Simulation summary

| crystal | symmetry | case | theory | remark | result | experiment |
|---|---|---|---|---|---|---|
| Ca6 Mo1 O12 W1 | R-3 | +3% uniaxial strain parallel to [11-20] | PBEsol | - | calculated bandgap 2.8 eV | - |
| Cu1 Mg4 Se5 | Immm | - | PBEsol+DMFT | - | calculated bandgap 0.0 eV | - |
| TiCo4Pt | F-43m | - | mBEEF | doubtful | total magnetic moment per atom 1.0 Bohr magnetons per atom | - |
| C1 Ca2 Ir1 Zn1 | P4/mmm | - | LDA | doubtful: it includes the strain energy of another functional's geometry | ΔE_f -0.2 eV per atom | - |
| Hf2 Ni1 Si2 | C2/m | - | PET-OMat-S (machine-learned potential) | - | atomic volume 16 Å³/atom | - |
| WP | I41/amd | - | PBEsol | - | density of states within about 0.2 eV of the Fermi energy 0.551 states/eV per atom | - |
| Al3 Ir2 Mn1 | P4/mmm | - | optB86b-vdW | doubtful: it includes the strain energy of another functional's geometry | ΔE_f -0.7 eV per atom | - |
| Sb1 Sc2 Se1 | R-3m | biaxially strained by -3.6% in the (11-20) plane | MACE-MPA-0 (machine-learned potential) | - | atomic volume 22 Å³/atom | - |
| Cs1 H4 Ni1 Rb1 | I-4m2 | - | r2SCAN | - | electron effective mass 0.63 m₀ | - |
| Ge1 Sn2 | P-3m1 | - | LAK | - | calculated bandgap 0.0 eV | - |
| Al1 Lu2 O6 Y1 | R-3 | constrained to the La2YAlO6 lattice | HSE06 | - | calculated bandgap 5.3 eV | - |
| O3 Pb1 Si1 | Pmmn | constrained to the PbCO3 lattice | HSE06+BSE | - | reflectance R at λ = 589 nm 16.52 %; RI at 589 nm 2.369 | unstrained O3 Pb1 Si1 (monoclinic): refractive index 1.961 (at 589 nm, anisotropic crystal) |
| Co2 Cu1 Pt1 Ru2 Si6 | Pm | - | r2SCAN | - | D_calc 7.416 g cm⁻³; average nearest-neighbour interatomic distance 2.294 Å; unit cell dimension a 6.342 Å; lattice parameter b 3.768 Å; unit cell dimension c 7.316 Å; β (conventional cell) 106.9 deg | - |
| Cr1 Mn8 Ti6 V1 | I4/mmm | - | HSE06 | - | ΔE_f 0.6 eV per atom | - |
| Al4NP2As | Pm | - | r2SCAN | - | calculated direct band gap 0.223 eV | - |
| Ir4 Mn1 | C2/m | at a pressure of 8 GPa | PBEsol+SOC | - | density of states within about 0.4 eV of the Fermi energy 0.935 states/eV per atom; maximum local spin moment 2.041 μ_B; largest orbital moment magnitude on any atom 0.089 μ_B | - |
| Au1 Co2 Ni1 Pt4 | P4mm | - | MS1 | - | density of states within about 0.2 eV of the Fermi energy 0.672 states/eV per atom; spin polarization ratio near the Fermi energy -42.50 %; maximum local spin moment 2.133 μ_B | - |
| Fe4 Ir1 Ti1 | F-43m | - | rVV10 | - | ΔE_f -0.2 eV per atom | - |
| As1 Pd1 Ru1 | F-43m | - | AM05 | - | density of states within about 0.2 eV of the Fermi energy 0.444 states/eV per atom; ⟨v_F⟩ 6.465 10⁵ m/s | - |
| Bi1 Ga2 O6 Sc1 | P-3 | - | LDA | doubtful: it includes the strain energy of another functional's geometry | ΔE_f -2.4 eV per atom | - |
| SiH4 | I-43m | -2.4% biaxial strain in the (111) plane | r²SCAN+rVV10 | - | calculated bandgap 7.0 eV | - |
| Cs1 Hg1 N3 O6 | R3 | biaxially strained by -3% in the (0001) plane | PBEsol | - | strain energy per atom 4.007 meV atom⁻¹; mean in-plane stress σ_∥ (positive = tensile) -1.294 GPa | - |
| HgBr2 | Cmc21 | at 3 GPa | HSE06@PBE | - | calculated bandgap 2.6 eV | HgBr2 (Cmc21) at ambient pressure: band gap 3.3 eV |
| I2 Pb3 S1 Se1 | Cm | - | HSE06 | - | unit cell dimension a 14.29 Å; lattice parameter b 4.350 Å; unit cell dimension c 8.447 Å; D_calc 6.326 g cm⁻³; average nearest-neighbour interatomic distance 2.949 Å; β (conventional cell) 99.53 deg | - |